Calculated properties

We ran DSH on Li_Se (site 1 of 2) in ε-GaSe (1 out of 16) and found that its calculated maximum gap around the Fermi energy is 0.447 eV and its calculated energy gap between occupied and unoccupied states is 0.000 eV. In experiments on undoped GaSe (P-6m2), the band gap is 2.03 eV (300 K, quoted from Bube 1960).

When N_O in LiNaO4Se in No. 82 (6.25% N-doped) is calculated with PBEsol0, the calculated maximum gap around the Fermi energy is 3.679 eV, the calculated energy gap between occupied and unoccupied states is 3.679 eV, the net magnetic moment of the simulation cell (spin only) is 1 μ_B and the highest spin moment of any atom is 0.588 μ_B.

We ran GW (G0W0 from r2SCAN) on 2H-ScCuO2 in P63/mmc and found that its calculated maximum gap around the Fermi energy is 3.476 eV and its calculated energy gap between occupied and unoccupied states is 3.476 eV. In the lab, ScCuO2 (phase not stated) shows an optical gap of 3.3 eV.

When Bi_Sb in Al2As3In2Sb in No. 156 (1 out of 4) is calculated with HSE06, the calculated maximum gap around the Fermi energy is 0.734 eV and the calculated energy gap between occupied and unoccupied states is 0.734 eV.

We ran GW (G0W0 from r2SCAN) on a neutral H interstitial in beta-KSiH3 in Pnma (40-atom cell) and found that its calculated maximum gap around the Fermi energy is 1.880 eV and its calculated energy gap between occupied and unoccupied states is 1.880 eV.

We ran HSE06 on Ba substituting for Y in YAgSe2 in P-421m (12.5% Ba) and found that its calculated maximum gap around the Fermi energy is 1.801 eV and its calculated energy gap between occupied and unoccupied states is 0.000 eV.

When orthorhombic BaSi2 in No. 62 is calculated with HSE06, the calculated maximum gap around the Fermi energy is 1.267 eV and the calculated energy gap between occupied and unoccupied states is 1.267 eV. In experiments on BaSi2 (Pnma), the band gap is 1.3 eV (orthorhombic BaSi2 type, 300 K, indirect).

When Sr_Cs in Cs2F5In in No. 123 (1 out of 8) is calculated with LDA, the calculated maximum gap around the Fermi energy is 4.588 eV and the calculated energy gap between occupied and unoccupied states is 0.000 eV.

When Ni substituting for Ir in NaPbIrH6 in F-43m (1 in 4) is calculated with PBEsol, the calculated maximum gap around the Fermi energy is 1.210 eV and the calculated energy gap between occupied and unoccupied states is 0.000 eV.

When RaHN in I4mm is calculated with SCAN+rVV10, the calculated maximum gap around the Fermi energy is 1.143 eV and the calculated energy gap between occupied and unoccupied states is 1.143 eV.

We ran HSE06 on Y_Ca in davemaoite (CaO3Si) in No. 221 (12.5% Y-doped) (remark: doubtful: the cell's symmetry or starting geometry may have kept it from a lower structure) and found that its calculated maximum gap around the Fermi energy is 5.439 eV.

When Ca_Hf in cotunnite HfO2 in No. 62 (1 out of 16) is calculated with r2SCAN, the calculated maximum gap around the Fermi energy is 3.906 eV and the calculated energy gap between occupied and unoccupied states is 0.000 eV. Experiment gives undoped HfO2 (phase not stated) a band gap of 5.8 eV.

When neutral V_Se in Ga2SeTe in No. 187 (32-atom simulation cell) is calculated with HSE06+D3(BJ) (remark: doubtful: the cell, or its vacuum, may be too small for this result), the calculated maximum gap around the Fermi energy is 0.558 eV and the calculated energy gap between occupied and unoccupied states is 0.558 eV. When GaTe0.5Se0.5 (alloy, monoclinic, C2/m) is measured, the band gap is 1.8 eV (nanostructure, photoluminescence).

We ran HSE06 on a neutral P vacancy (site 4 of 5) in In3Al3P5Sb in Cm (36-atom cell) and found that its calculated maximum gap around the Fermi energy is 0.673 eV and its calculated energy gap between occupied and unoccupied states is 0.000 eV.

We ran LDA on Bi2S4Sr in No. 63 and found that its calculated maximum gap around the Fermi energy is 0.897 eV and its calculated energy gap between occupied and unoccupied states is 0.897 eV.

We ran DD-PBE0 on BMg3N3 in No. 176 and found that its calculated maximum gap around the Fermi energy is 3.499 eV and its calculated energy gap between occupied and unoccupied states is 3.499 eV.

We ran HSE06 on AuGa5Te8 in No. 111 and found that its calculated maximum gap around the Fermi energy is 0.941 eV and its calculated energy gap between occupied and unoccupied states is 0.941 eV.

We ran DD-r2SCANH on Cs2HfBrI5 in I4mm and found that its calculated maximum gap around the Fermi energy is 4.007 eV and its calculated energy gap between occupied and unoccupied states is 4.007 eV.

We ran HSE06 on S substituting for O (site 2 of 4) in Sc3AlO6 in Cmc21 (4.17% S) and found that its calculated maximum gap around the Fermi energy is 5.408 eV and its calculated energy gap between occupied and unoccupied states is 5.408 eV.

When Ag2S4SnZn in No. 121 is calculated with PBE0, the calculated maximum gap around the Fermi energy is 2.093 eV and the calculated energy gap between occupied and unoccupied states is 2.093 eV.

When Cs2PdS2 in No. 36 is calculated with DD-PBE0, the calculated maximum gap around the Fermi energy is 2.498 eV and the calculated energy gap between occupied and unoccupied states is 2.498 eV.

We ran PBEsol on neutral V_Ta in KLi6O6Ta in No. 166 (56-atom simulation cell) and found that its calculated maximum gap around the Fermi energy is 3.977 eV and its calculated energy gap between occupied and unoccupied states is 0.000 eV.

We ran r2SCAN on a neutral Cs interstitial in CsCaMnCl6 in C2 (27-atom cell) and found that its calculated maximum gap around the Fermi energy is 1.592 eV and its calculated energy gap between occupied and unoccupied states is 0.082 eV.

When N_O in F2OTe in No. 29 (12.5% N-doped) is calculated with HSE06+D3(BJ) (remark: doubtful), the calculated maximum gap around the Fermi energy is 2.387 eV.

We ran DD-r2SCANH on Cl_O in FOSc in No. 92 (25% Cl-doped) and found that its calculated maximum gap around the Fermi energy is 5.552 eV, its net magnetic moment of the simulation cell (spin only) is 1 μ_B and its highest spin moment of any atom is 0.213 μ_B.

We ran HSE06 on Ag2BaS2Se2Sn in No. 5 and found that its calculated maximum gap around the Fermi energy is 1.188 eV and its calculated energy gap between occupied and unoccupied states is 1.188 eV.

We ran HSE06 on Hg2SeTe5Zn4 in No. 156 and found that its calculated maximum gap around the Fermi energy is 0.637 eV and its calculated energy gap between occupied and unoccupied states is 0.637 eV.

When AlGa3Se4 in No. 186 is calculated with B1WC, the calculated maximum gap around the Fermi energy is 1.885 eV and the calculated energy gap between occupied and unoccupied states is 1.885 eV.

We ran r2SCAN+rVV10 on In_Sn (site 2 of 3) in GeS3Se5Sn3 in No. 156 (1 out of 12) and found that its calculated maximum gap around the Fermi energy is 0.256 eV and its calculated energy gap between occupied and unoccupied states is 0.000 eV.

When BaO16Ta6 in No. 38 is calculated with SOGGA11-X, the calculated maximum gap around the Fermi energy is 5.869 eV and the calculated energy gap between occupied and unoccupied states is 5.869 eV.

When Al_Ga (site 2 of 3) in As3Ga2In in No. 25 (1 out of 8) is calculated with rSCAN, the calculated maximum gap around the Fermi energy is 0.517 eV and the calculated energy gap between occupied and unoccupied states is 0.517 eV.

We ran HSE06 on GaAl7N8 in Fmm2 and found that its calculated maximum gap around the Fermi energy is 4.336 eV and its calculated energy gap between occupied and unoccupied states is 4.336 eV.